Computed values

Task: estimate the PBEsol result for In2Al3As3P2 (No. 160) (at 3 GPa).
Answer: cell volume per atom 22.9 Å³ per atom

Task: estimate the r2SCAN result for GeTiO4 (No. 47).
Answer: cell volume per atom 9.9 Å³ per atom

Task: estimate the PBEsol result for SrMg2Bi2 (No. 139).
Answer: cell volume per atom 30.2 Å³ per atom

Task: estimate the r2SCAN result for ScYN2 (No. 99).
Answer: cell volume per atom 13.1 Å³ per atom

Task: estimate the PBEsol result for MgAg2SnS4 (No. 111).
Answer: cell volume per atom 23.1 Å³ per atom

When unstrained Ti (P63/mmc) is measured, the volume is 17.66 Å³/atom (diffraction).
Task: estimate the TM result for alpha-Ti (P63/mmc) (-2.4% biaxial strain in the (10-10) plane).
Answer: cell volume per atom 16.7 Å³ per atom

Q: What does HSE06 give for Ag2ZnSnS4 (silver zinc tin sulfide) (No. 82) (at 8 GPa)?
A: The cell volume per atom is 20.9 Å³ per atom.

Task: estimate the r2SCAN result for SrAg2GaSi (I4mm).
Answer: cell volume per atom 21.0 Å³ per atom

Task: estimate the r2SCAN result for TiFe2Co2Au (Imm2) (+1% biaxial strain in the (001) plane) (remark: doubtful).
Answer: cell volume per atom 13.2 Å³ per atom

Measurements on unstrained FeSi2 (P4/mmm) find a volume of 12.88 Å³/atom (diffraction).
Task: estimate the HSE06 result for γ-iron disilicide (-0.5% equibiaxial strain in (111)).
Answer: cell volume per atom 12.5 Å³ per atom

Task: estimate the HSE06 result for Ba3Hf3Sb5P (No. 8).
Answer: cell volume per atom 30.8 Å³ per atom

Q: What does HSE06 give for YZnIn2 (No. 12)?
A: The cell volume per atom is 22.6 Å³ per atom.

Q: What does r2SCAN give for ZnSn2O5 (No. 63)?
A: The cell volume per atom is 13.1 Å³ per atom.

Q: What does r2SCAN give for NaBC (P63/mmc) (+1.5% biaxial strain in the (0001) plane)?
A: The cell volume per atom is 9.7 Å³ per atom.

Task: estimate the r2SCAN result for AgGa2AsTe2 (No. 119).
Answer: cell volume per atom 27.9 Å³ per atom

Q: What does revPBE0 give for Hf2SnGeO8 (Cmm2)?
A: The cell volume per atom is 11.7 Å³ per atom.

Q: What does HSE06 give for Ca6ZrSe8 (No. 225) (-2.25% equibiaxial strain in (001))?
A: The cell volume per atom is 26.4 Å³ per atom.

Experiment gives PtB (P63/mmc) a volume of 9.91 Å³/atom (diffraction).
Q: What does HISS give for PtB (platinum monoboride) (No. 194)?
A: The cell volume per atom is 10.8 Å³ per atom.

Q: What does LDA give for InGa3PSb2As (No. 25)?
A: The cell volume per atom is 25.5 Å³ per atom.

Q: What does PBEsol give for CsInI2 (No. 15)?
A: The cell volume per atom is 48.7 Å³ per atom.

Q: What does PBEsol give for Mg2CdTe2Se (No. 36)?
A: The cell volume per atom is 31.3 Å³ per atom.

Task: estimate the r2SCAN result for Ge5S3Se2 (No. 166).
Answer: cell volume per atom 20.6 Å³ per atom

Q: What does PBEsol give for Ti4WCo3 (No. 123)?
A: The cell volume per atom is 13.4 Å³ per atom.

Task: estimate the r2SCAN result for Li2MgZn (No. 225).
Answer: cell volume per atom 16.6 Å³ per atom

Task: estimate the r2SCAN result for Ba4SSe3 (No. 123).
Answer: cell volume per atom 35.8 Å³ per atom

Task: estimate the PBEsol result for Mg3HgSe4 (No. 215).
Answer: cell volume per atom 26.8 Å³ per atom

Q: What does PET-OMAD-S+D3(BJ) (machine-learned potential) give for NaLiZnS2 (No. 156)?
A: The cell volume per atom is 17.0 Å³ per atom.

Q: What does GFN1-xTB (tight binding) give for SnSi3 (No. 8)?
A: The cell volume per atom is 24.1 Å³ per atom.

Task: estimate the PBEsol result for In2Al3Sb5 (R3m).
Answer: cell volume per atom 31.2 Å³ per atom

Q: What does HISS give for ScAgGa (P-6m2) (+1.5% uniaxial strain along [1-100])?
A: The cell volume per atom is 18.7 Å³ per atom.

Task: estimate the HSE06 result for BeTe (beryllium telluride) (No. 136) (at 2 GPa).
Answer: cell volume per atom 22.7 Å³ per atom

Task: estimate the MACE-MPA-0 (machine-learned potential) result for TiMoSi4C6 (No. 25).
Answer: cell volume per atom 11.2 Å³ per atom